Calculated properties

| formula | symmetry | case | theory | remark | result | expt. |
|---|---|---|---|---|---|---|
| ZrPbO3 | P4mm, no. 99 | - | DFT (PBEsol) | - | volume per atom 14 Å³ per atom | ZrPbO3 (Pbam): volume = 14.27 Å³/atom (100 K, diffraction) |
| Li3Au | Fm-3m | Mg substituting for Li (next to 8 Li), 1 in 24 | DFT (PBE) | doubtful: it includes the strain energy of another functional's geometry | ΔE_sub 0.0 eV | - |
| GaIn2Te2S2 | Pm, no. 6 | - | DFT (PBE) | - | N(E) within ~0.4 eV of E_F 0.273 states/eV per atom | - |
| (100)-oriented AgThPO surface | P4/nmm, no. 129 | 5.9 Å thick layer | MACE-MPA-0 (machine-learned potential) | - | E_surf 1.3 J/m2 | - |
| GaInNAs | Pm, no. 6 | - | DFT (PBE) | - | volume per atom 19 Å³ per atom | - |
| CdCl2 | R-3m, no. 166 | isolated sheet, 3 layers thick | HSE06@PBE | - | electron affinity 4.0 eV | - |
| MoWSe2Te2 | P3m1, no. 156 | neutral molybdenum on the tellurium site (next to 3 Mo), periodic cell with 24 atoms | HSE06 hybrid DFT | - | total spin moment per cell 2 μ_B; largest atomic spin magnetic moment 1.879 μ_B | - |
| ZnCd2SSe2 | Cm, no. 8 | substitutional copper impurity at the zinc site (next to 1 S and 3 Se), x_Cu = 16.7% | PBEsol+D3 | doubtful: the moment doesn't fit the electron count, so bands are partly filled on this k-mesh | total spin moment per cell 0.549 μ_B; largest atomic spin magnetic moment 0.186 μ_B | - |
| YSc2In2N5 | Immm | - | SevenNet-0 (machine-learned potential) | - | ΔH_f -1.0 eV/atom | - |
| Mo2W2S7Te | P3m1, no. 156 | substitutional phosphorus impurity at the sulfur site (site 1 of 7), site fraction 1/21 | r²SCAN+D3(BJ) | - | ΔE_sub 1.8 eV | - |
| (100)-oriented TiSiO4 surface | Cmmm, no. 65 | 6.2 Å thick layer | rigid-ion Morse (force field) | - | E_surf 1.8 J/m2 | - |
| AlIn5N6 | P3m1, no. 156 | substitutional silicon impurity at the nitrogen site (site 1 of 6), site fraction 1/18 | DFT (PBE) | - | ΔE_sub 2.9 eV | - |
| Ga4As3N | P-43m | P substituting for As, 1 in 12 | DFT (PBEsol) | - | ΔE_sub -0.3 eV | - |
| BaSrF4 | R-3m | - | DFT (PBEsol) | - | average electron effective mass 0.50 m_0 | - |
| C40 VSi2 | P6422 | (0001) surface, 8.5 Å film | r2SCAN meta-GGA | - | work function 4.1 eV | VSi2 (P6222): work function = 3.2 eV (298 K) |
| CrF2 | P2_1/c, no. 14 | with -1.2% equibiaxial strain applied parallel to (100) | DFT (PBE) | - | largest atomic spin magnetic moment 4.047 μ_B | unstrained CrF2 (P21/c): ordered moment = 3.96 μB (for Cr, 4.2 K) |
| Sn3ZrS8 | R-3m, no. 166 | substitutional antimony impurity at the sulfur site (next to 2 Sn and 1 Zr), x_Sb = 12.5% | DFT (PBEsol) | - | calculated energy separation between the highest filled and lowest empty states 0.000 eV | - |
| Sn2In2Au | Aea2, no. 41 | - | DFT (PBEsol) | - | N(E) within ~0.4 eV of E_F 0.408 states/eV per atom | - |
| Zn2PBr | R3m, no. 160 | isolated sheet, 4 layers thick | HSEsol | doubtful | ionisation energy 4.6 eV | - |
| ordered Ge0.6Si0.4 | R3m, no. 160 | substitutional phosphorus impurity at the germanium site (site 1 of 6), x_P = 5.56% | DFT (PBE) | - | a 3.979 Å; lattice parameter c 48.53 Å; mean dopant-site bond length (CN = 4) 2.401 Å; lattice volume change on a per-atom basis -0.594 % | - |
| NbWMoS6 | Cm | - | PBE+D3(BJ) | - | a 11.88 Å; lattice constant b 3.208 Å; lattice parameter c 9.461 Å; volumetric mass density 5.966 g/cm³; average nearest-neighbor distance ⟨d_NN⟩ 2.410 Å; ∠(a, c) of the conventional cell 119.3 ° | - |
| NiCuAl2 | P4/mmm | (110) surface, 4.1 Å film | DFT (PBE) | doubtful: it includes the strain energy of another functional's geometry | E_surf 1.2 J/m2 | - |
| Sn3Sb2As | Immm | - | DFT-LDA | - | ΔH_f 0.0 eV/atom | - |
| (11-20)-oriented ordered Ga0.5Al0.5N surface | P3m1, no. 156 | 6.3 Å thick layer | DFT (PBEsol) | - | electron affinity 3.6 eV | - |
| OsZr | Pm-3m, no. 221 | - | DFT-LDA | doubtful: it includes the strain energy of another functional's geometry | ΔH_f -0.5 eV/atom | - |
| (11-20)-oriented Li3N-type Na3N surface | - | 6.6 Å thick layer | RPBE+D3 | doubtful | N(E) within ~0.2 eV of E_F 0.446 states/eV per atom | - |
| (10-10)-oriented InSc2 surface | P6_3/mmc, no. 194 | 4.3 Å thick layer | DFT (PBEsol) | - | E_surf 1.5 J/m2 | - |
| rutile TiO2 | P42/mnm | (001) surface, 7.4 Å film | PW91 | doubtful: it includes the strain energy of another functional's geometry | E_surf 1.6 J/m2 | TiO2 (rutile, P42/mnm): mean surface energy = 2.2 J/m² (calorimetry) |
| ordered Sc0.6In0.4N | Immm, no. 71 | - | DFT (PBE) | doubtful: it includes the strain energy of another functional's geometry | ΔH_f -1.0 eV/atom | - |
| (100)-oriented Al8Co3 surface | C2/m, no. 12 | 12.1 Å thick layer | r2SCAN meta-GGA | doubtful: it includes the strain energy of another functional's geometry | E_surf 1.2 J/m2 | - |
| NiTe | - | thin (10-10)-oriented layer, roughly 10 angstroms thick | DFT-LDA | - | work function 4.9 eV | - |
| Ge3Sb2Se3Te3 | Cm, no. 8 | - | r2SCAN meta-GGA | - | average electron effective mass 0.19 m_0 | - |